First-principles data

We ran r2SCAN+rVV10 on Hf3Nb3Au2 [R32] and found that its density of states within about 0.4 eV of the Fermi energy is 0.634 states/eV per atom and its alloy formation enthalpy from the Pm-3n parent compounds Nb3Au and Hf3Au is -55.83 meV/atom.
When Ti3InGa2 [P4/mmm] is calculated with HISS, the computed energy gap is 0.00 eV.
When V2In [I4/mmm] is calculated with r2SCAN+rVV10, the cell volume per atom is 15.7 Å³/atom.
When AgAl5 [P-3m1] is calculated with EAM (force field), the cell volume per atom is 16.6 Å³/atom.
We ran r2SCAN on NaScS2 [P-3m1] and found that its orientationally averaged effective hole mass (harmonic average) is 0.507 m_0.
When ZrRuPtZn [Pmmm] is calculated with SevenNet-l3i5 (machine-learned potential) (remark: without LO-TO splitting), the ω_max(Γ) is 211 cm-1.
When SnHfO3 [R3m] (R3m symmetry prior to optimization) is calculated with HSE06 (remark: doubtful: it includes the strain energy of another functional's geometry), the heat of formation is -2.54 eV/atom.
When Hf2RuCu [P4/mmm] is calculated with PBEsol, the heat of formation is -0.42 eV/atom.
Measurements on ZnTe (F-43m) find a volume of 28.08 Å³/atom (diffraction). When zinc telluride [P6422] is calculated with LDA, the cell volume per atom is 24.7 Å³/atom.
When Li2SrCaAs2 [P-3m1] is calculated with LDA (remark: doubtful: it includes the strain energy of another functional's geometry), the heat of formation is -1.08 eV/atom.
When RbAuF6 [R-3m] is calculated with CAM-B3LYP, the B0 is 16 GPa.
We ran HISS on K4SeSO6 [P3m1] ((0001)-plane biaxial strain: -2%) and found that its computed energy gap is 6.46 eV.